compound, symmetry, system, functional, result, expt.
TlSbO3, #148, -, DFT-r2SCAN, cell length a 5.331 Å; c-axis length 22.30 Å, "a = 5.315, c = 21.514 Å (powder, X-ray diffraction)"
Ni4Co2FeMn, #123, -, DFT-r2SCAN, cell length a 3.550 Å; c-axis length 7.063 Å, -
Pd2Ge, #157, "gallium substituting for palladium (Ga_Pd) (11-fold site), 1 out of 18", DFT-r2SCAN, cell length a 6.812 Å; c-axis length 3.375 Å; mean dopant–neighbour distance over the 11 closest atoms 2.784 Å; ΔV_atom/V_atom 0.353 %, -
Sn6SiO8, I-4m2, "Ga substituting for Sn, 1 in 12", DFT-r2SCAN, cell length a 7.328 Å; c-axis length 10.14 Å; mean dopant–neighbour distance over the 2 closest atoms 1.876 Å; ΔV_atom/V_atom -2.000 %, -
AlB2-type CrB2, P6/mmm, "Be substituting for Cr, 1 in 8", DFT-r2SCAN, cell length a 2.961 Å; c-axis length 3.048 Å; ΔV_atom/V_atom -1.265 %, -
Al4Pt3Sr2Ge, #115, -, DFT-r2SCAN, cell length a 4.371 Å; c-axis length 10.46 Å, -
dysprosium orthoaluminate, #62, -, DFT-PBEsol, cell length a 5.313 Å; lattice parameter b 7.386 Å; c-axis length 5.171 Å; density 7.772 g/cm^3; mean NN distance 1.968 Å; smallest interatomic separation 1.900 Å, "density = 7.702 g/cm³ (perovskite, from unit-cell volume)"
silicon(IV) oxide, #5, "carbon substituting for silicon (C_Si) (site 1 of 4), 5% C doping", DFT-PBEsol, cell length a 7.488 Å; lattice parameter b 11.79 Å; c-axis length 4.870 Å; mean dopant–neighbour distance over the 4 closest atoms 1.387 Å; ΔV_atom/V_atom -4.225 %, -
TlHgCl3, Pnma, -, DFT-PBEsol, cell length a 9.124 Å; lattice parameter b 4.294 Å; c-axis length 13.89 Å; density 6.241 g/cm^3; mean NN distance 2.627 Å; smallest interatomic separation 2.392 Å, "a = 9.16, b = 4.355, c = 14.04 Å (powder X-ray diffraction, on the paper's own axes)"
Al4NiIr2Ru, #99, -, DFT-r2SCAN, cell length a 2.981 Å; c-axis length 11.67 Å, -
Cu2ZrSi2, #69, -, DFT-r2SCAN, cell length a 5.295 Å; lattice parameter b 5.297 Å; c-axis length 10.17 Å; density 6.394 g/cm^3; mean NN distance 2.424 Å; mean interatomic distance between copper and its 8 nearest neighbouring atoms 2.493 Å, -
Sc2Cu2Zn3, C2/m, "Ga substituting for Zn (12-fold site), 1 in 12", DFT-r2SCAN, cell length a 9.116 Å; lattice parameter b 4.125 Å; c-axis length 6.320 Å; mean dopant–neighbour distance over the 12 closest atoms 2.817 Å; ΔV_atom/V_atom 0.290 %, -